Computed values

We ran HSE06+D3(BJ) on Ti2VSn2S10 in C2/m and found that its calculated band-gap energy is 0.70 eV. We ran HSE06 hybrid DFT on Ba2SiSe2S3 in #8 and found that its calculated band-gap energy is 1.74 eV. When SrIrZn2 intermetallic in #166 is calculated with r2SCAN+rVV10, the calculated band-gap energy is 0.00 eV. We ran HSE06 hybrid DFT on a (11-20) film of Ca2Mg2Cu (about 8 Å thick (on the ordered crystal's own axes), with Ba for the outermost Ca) and found that its calculated band-gap energy is 0.00 eV. We ran HSE06 hybrid DFT on Rb2In2Se3S in Pm and found that its calculated band-gap energy is 2.04 eV. When the (0 1 0) surface of YRhGa intermetallic in #62 (film thickness 4.3 Å) is calculated with DFT-LDA, the calculated band-gap energy is 0.00 eV. We ran HSE06 hybrid DFT on the (1 0 0) surface of Pb2OF2 in #137 (film thickness 8.2 Å) and found that its calculated band-gap energy is 4.57 eV. When the (1 0 0) surface of AlBP2 in #31 (film thickness 5.2 Å) is calculated with HISS, the calculated band-gap energy is 1.61 eV. When the (1 0 1) surface of strontium scandium arsenide (SrScAs) in #129 (film thickness 11.6 Å) is calculated with HSE06 hybrid DFT, the calculated band-gap energy is 0.00 eV. When the (1 1 0) surface of SrGeF6 in #225 (film thickness 8.9 Å) is calculated with HISS, the calculated band-gap energy is 7.86 eV. When the (1 1 0) surface of Zr3Ti2Ag intermetallic in #123 (film thickness 6.5 Å) is calculated with HSE06 hybrid DFT, the calculated band-gap energy is 0.00 eV. When the (1 1 0) surface of hafnium selenide (Hf5Se4) in #87 (film thickness 7.3 Å) is calculated with HSE06 hybrid DFT, the calculated band-gap energy is 0.00 eV. We ran vdW-DF3-opt2 on the (010) surface of In3Ga2As4Sb in Cm (6.4 Å film) and found that its calculated band-gap energy is 0.39 eV. In the lab, bulk PbSe0.5Te0.5 (alloy, Fm-3m) shows a band gap of 0.3 eV (300 K, optical gap). We ran EV93 on the (110) surface of Pb2SeTe in P2/m (3.8 Å film) and found that its calculated band-gap energy is 0.57 eV. We ran HSE06 hybrid DFT on an atomically thin sheet of titanium tin platinum selenide (TiSnPtSe6) in #149 (2L) and found that its calculated band-gap energy is 1.08 eV. We ran HSE06 hybrid DFT on the (1 0 1) surface of YbPb intermetallic in #123 (film thickness 5.5 Å) and found that its calculated band-gap energy is 0.00 eV. When a (11-20) thin film of RhBaTeO6 (thickness t ≈ 8 Å (ordered-cell indices)) is calculated with HSE06 hybrid DFT, the calculated band-gap energy is 0.00 eV. We ran r2SCAN meta-GGA on the (1 1 0) surface of BaYAg2 intermetallic in #123 (film thickness 8.0 Å) and found that its calculated band-gap energy is 0.00 eV. We ran HISS on MgIr2In intermetallic in #225 and found that its calculated band-gap energy is 0.00 eV. When SrPtAgGa2 intermetallic in #129 is calculated with HSE06 hybrid DFT, the calculated band-gap energy is 0.00 eV. When Sc4Y2AsS5 in #1 is calculated with HSE06 hybrid DFT, the calculated band-gap energy is 0.00 eV. We ran DFT (PBEsol) on a (010) thin film of Hf3Ti2In intermetallic (film thickness ca. 13 Å, Miller indices {110} in the underlying tetragonal lattice, Al substitution at the outermost Ti positions) and found that its calculated band-gap energy is 0.00 eV. When a sheet of Sc2O2ClBr in Pmm2 (3 layers) is calculated with r2SCAN+D3(BJ), the calculated band-gap energy is 3.57 eV. We ran DFT-LDA on Al4InP2As3 in #8 and found that its calculated band-gap energy is 1.47 eV.